Within PET-OMat-S+D3(BJ) (machine-learned potential), InGa3Se4 in P3m1 is found to have a bulk modulus of 30 GPa.

NiCoB2 in I-4m2 was studied in PET-OMat-S (machine-learned potential), where its bulk modulus equals 274 GPa.

In2Al2P3As in Pm (in the In2Al2P3Sb lattice) was studied in GGA-PBEsol, where its bulk modulus equals 55 GPa.

Within PET-OMat-S (machine-learned potential), ScAlPAs in Pmn21 is found to have a bulk modulus of 63 GPa.

Within r²SCAN, Sr2Si in Fm-3m (in the Ca2Si lattice) is found to have a bulk modulus of 60 GPa.

Within PET-OMAD-S (machine-learned potential), Ag3Pd3AuSb in Pmmm is found to have a bulk modulus of 142 GPa.

Within SevenNet-0 (machine-learned potential), InLiO in P4/mmm is found to have a bulk modulus of 61 GPa.

Li2PCl5 in I4/m was studied in SevenNet-l3i5 (machine-learned potential), where its bulk modulus equals 27 GPa.

omega-Ti was studied in GGA-PBEsol, where its bulk modulus equals 120 GPa. In the lab, Ti (P6/mmm) shows a bulk modulus of 107 GPa (equation of state from high pressure-temperature diffraction).

Within SevenNet-l3i5 (machine-learned potential), AlSbP2Cl2 in P2/m (remark: doubtful: it relaxed to a cell whose proportions differ from the given one's by over 8%) is found to have a bulk modulus of 45 GPa.

Hf2NbCN2 in I4mm was studied in PET-OMat-S (machine-learned potential), where its bulk modulus equals 257 GPa.

WMoN2 in P3m1 was studied in PET-OMAD-S (machine-learned potential), where its bulk modulus equals 358 GPa.